{"compound": "CrDyO₆Te", "space_group": "P3̄1c", "method": "r2SCAN+U", "G-modulus [GPa]": 82, "Young's modulus [GPa]": 211}
{"compound": "AlMn₅Ta₂W", "space_group": "Imma", "method": "r²SCAN", "G-modulus [GPa]": 117, "Young's modulus [GPa]": 277}
{"compound": "Fe₄PdRe₃", "space_group": "P6̄m2", "method": "r²SCAN", "G-modulus [GPa]": 92, "Young's modulus [GPa]": 242}
{"compound": "antifluorite Rb₂Te", "space_group": "Fm3̄m", "method": "r2SCAN+rVV10", "G-modulus [GPa]": 5, "Young's modulus [GPa]": 14}
{"compound": "Mn₃NRh", "space_group": "Amm2", "method": "r²SCAN", "G-modulus [GPa]": 88, "Young's modulus [GPa]": 217}
{"compound": "B₂MoTc₂", "space_group": "C2/m", "method": "GGA-PBEsol", "G-modulus [GPa]": 173.6, "Young's modulus [GPa]": 443}
{"compound": "GeO₆Si₂", "space_group": "C2", "method": "r²SCAN", "G-modulus [GPa]": 38, "Young's modulus [GPa]": 88}
{"compound": "ScHSe", "space_group": "P-6m2", "method": "r2SCAN+rVV10", "G-modulus [GPa]": 79, "Young's modulus [GPa]": 188}
{"compound": "GeLaMn₂Si", "space_group": "I4mm", "method": "r²SCAN", "G-modulus [GPa]": 62, "Young's modulus [GPa]": 149}
{"compound": "Ga₃O₆V", "space_group": "R3", "method": "r2SCAN+U", "G-modulus [GPa]": 83.4, "Young's modulus [GPa]": 223}
{"compound": "AlMoTi₂", "space_group": "Fm3̄m", "method": "r²SCAN", "G-modulus [GPa]": 52.3, "Young's modulus [GPa]": 141}
{"compound": "HgInTe2", "space_group": "R-3m", "method": "r2SCAN+rVV10", "G-modulus [GPa]": 23, "Young's modulus [GPa]": 61}
{"compound": "Zr2Nb3Fe7", "space_group": "P-3m1", "method": "GGA-PBEsol", "G-modulus [GPa]": 69, "Young's modulus [GPa]": 184}
{"compound": "Li₄NbO₅", "space_group": "P1̄", "method": "r²SCAN", "G-modulus [GPa]": 53, "Young's modulus [GPa]": 132}
{"compound": "Bi2Te3", "space_group": "R-3m", "method": "GGA-PBEsol", "G-modulus [GPa]": 21, "Young's modulus [GPa]": 53, "experiment": "shear modulus = 18 GPa (polycrystal, 300 K, resonant ultrasound), Young's modulus = 32.4 GPa (single crystal, bulk, nanoindentation)"}
{"compound": "AlCo₂Si₂", "space_group": "P3m1", "method": "r²SCAN", "G-modulus [GPa]": 120, "Young's modulus [GPa]": 300}
{"compound": "B₂F₂₇Fe₇", "space_group": "R3̄", "method": "r2SCAN+U", "G-modulus [GPa]": 43, "Young's modulus [GPa]": 97}
{"compound": "CoFe₃In₃O₁₂Sn", "space_group": "Cmc2₁", "method": "r2SCAN+U", "G-modulus [GPa]": 72, "Young's modulus [GPa]": 189}
{"compound": "KYSe2", "space_group": "R-3m", "method": "r2SCAN+rVV10", "G-modulus [GPa]": 27, "Young's modulus [GPa]": 68}
{"compound": "B₂CS₂Si", "space_group": "P3m1", "method": "r2SCAN+rVV10", "G-modulus [GPa]": 56, "Young's modulus [GPa]": 135}
{"compound": "Ba3CdZnSc2As2O5", "space_group": "I-4m2", "method": "r²SCAN", "G-modulus [GPa]": 47, "Young's modulus [GPa]": 119}
{"compound": "AsK₃", "space_group": "P6₃/mmc", "method": "r2SCAN+rVV10", "G-modulus [GPa]": 8, "Young's modulus [GPa]": 20}
{"compound": "P₆Si₅Zn₃", "space_group": "R3", "method": "LAK", "G-modulus [GPa]": 63, "Young's modulus [GPa]": 153}
{"compound": "MoP₂S₂", "space_group": "P3m1", "method": "r2SCAN+rVV10", "G-modulus [GPa]": 30, "Young's modulus [GPa]": 73}